DFT results

DD-r2SCANH with spin-orbit coupling predicts that Cu$_{2}$ZnSiTe$_{2}$Se$_{2}$ (Fmm2) has a calculated E$_{g}$ of 0.83 eV.
r²SCAN predicts that Tl$_{2}$HgSiSe$_{4}$ (I-42m) has an enthalpy of formation of -0.48 eV atom⁻¹.
r²SCAN gives α-diiron trioxide a rigidity modulus of 87 GPa and a Young modulus of 230 GPa. As measured, it has a shear modulus of 91 GPa and a Young's modulus of 275 GPa (hematite).
r²SCAN predicts that YBiO$_{4}$ (P2/c) has a mass density of 7.62 g/cm³, a signed distance to the hull of all other phases (positive above) of -8 meV atom⁻¹ and a cohesive energy of the solid of 5.17 eV atom⁻¹.
HSE06 with independent particles predicts that GaSiO$_{3}$ (P-31m) (wavelength: 150) has an absorption coefficient α at λ = 150 nm from the HSE06 band structure of 53.38 per μm, an ion-clamped IPA dielectric constant computed on HSE06 bands of 3.07 and an Abbe number ν$_{d}$ calculated with HSE06 bands of 47.2.
r2SCAN+rVV10 predicts that 2H-moly disulfide (P6$_{3}$/mmc) has a rigidity modulus of 40 GPa and a Young modulus of 97 GPa. When it is measured, the Young's modulus is 200 GPa (bulk, approximate).
r²SCAN gives a neutral O vacancy in Gd2Mo3O12 (P-421m) a M$_{tot}$(with vacancy) − M$_{tot}$(pristine) of 0.00 Bohr magnetons.
HSE06 gives NaPt$_{2}$Se$_{3}$ (P6$_{3}$mc) a calculated smallest direct gap of 1.69 eV and a calculated band gap with SOC of 1.53 eV.
HSE06 predicts that NbON (I41md) has a calculated smallest direct gap of 2.48 eV and a calculated band gap with SOC of 2.07 eV. In the lab, NbON (P21/c) shows an optical gap of 2.1 eV (at an unstated temperature, on a film) and a band gap of 2.1 eV (film).
r²SCAN gives Pt$_{5}$Se$_{8}$(100) (F-43m) a workfunction of 5.12 eV.
r2SCAN+D4 predicts that Sb$_{8}$Te$_{3}$ (R-3m) has a volume of 31.8 A^3/atom.
r2SCAN+U predicts that SrLaFeO$_{4}$ (I4mm) has a mass density of 6.04 g/cm³ and a signed distance to the hull of all other phases (positive above) of 11 meV atom⁻¹.
r2SCAN+rVV10 predicts that Pb$_{4}$Bi$_{2}$S$_{7}$ (Cmcm) has a B$_{0}$ of 55 GPa.
r2SCAN+rVV10 predicts that BaZn$_{2}$O$_{3}$ (Cmc2$_{1}$) has a mass density of 5.95 g/cm³, a signed distance to the hull of all other phases (positive above) of 11 meV atom⁻¹ and a cohesive energy of the solid of 4.45 eV atom⁻¹.
r²SCAN predicts that Ge$_{2}$SiO$_{6}$ (Ibam) has a volume of 15.1 A^3/atom.
HSE06 gives potassium calcium triiodide (KCaI$_{3}$) (Cmcm) a magnetic moment per atom of 0.00 μB per atom.